crystal & symmetry & functional & cell volume per atom [Å^3/atom] & experiment \\
\hline
purple plague (AuAl$_{2}$) & - & PET-OMat-S (machine-learned potential) & 18.5 & volume 18.00 Å³/atom (diffraction) \\
Pb$_{6}$ZnTe$_{7}$ & I4/mmm & GGA-PBEsol & 32.1 & - \\